We ran r²SCAN+rVV10 on α-Y2Si2O7 [P-1] and found that its modulus of rigidity (G) is 57 GPa and its elastic modulus is 150 GPa. Experiment gives Y2Si2O7 (C2/m) a shear modulus of 65 GPa. Experiment gives Y2Si2O7 (beta (type C), C2/m) a Young's modulus of 188 GPa (ceramic, 300 K, nanoindentation).

When LiSrAlN2 [P21/c] is calculated with DD-r²SCANH with spin-orbit coupling, the calculated electronic band gap is 4.1 eV.

We ran DFT (PBEsol) on NaHf3N4 [R-3m] and found that its volume is 12 A^3/atom.

When a (101) slab of LaYO3 [Ibca, #73] is calculated with DFT (r2SCAN), the surface energy is 1.1 J m-2.

When Ru2Si2O9 [Cm] is calculated with r²SCAN+rVV10, the D_calc is 4.13 g/cm^3, the energy above the convex hull of competing phases is 82 meV atom⁻¹ and the cohesive energy E_c is 5.65 eV atom⁻¹.

When Gd3MgHO5 [Cmc2_1, #36] is calculated with DFT (r2SCAN), the D_calc is 6.73 g/cm^3, the energy above the convex hull of competing phases is 96 meV atom⁻¹ and the cohesive energy E_c is 6.11 eV atom⁻¹.

When RbPb2BiSe4 [R3m, #160] is calculated with r²SCAN+rVV10, the modulus of rigidity (G) is 22 GPa and the elastic modulus is 56 GPa.

We ran DFT (r2SCAN) on MgWN2 [P-6m2] and found that its heat of formation is -1.0 eV atom⁻¹.

We ran DFT (r2SCAN) on a (111) slab of TaNiB2 [Cmcm, #63] and found that its WF is 4.7 eV.

We ran RPBE on a (001) slab of Pt10As3Te17 [P1, #1] and found that its adsorption energy of atomic hydrogen at the GGA-RPBE level is -0.03 eV.

We ran r²SCAN+rVV10 on a (001) slab of AgGaSe2 [P-4m2, #115] (remark: may be polar) and found that its surface energy is 1.1 J m-2.

We ran DFT (r2SCAN) on CsMg2(BF4)5 [C2/m] and found that its modulus of rigidity (G) is 15 GPa and its elastic modulus is 38 GPa.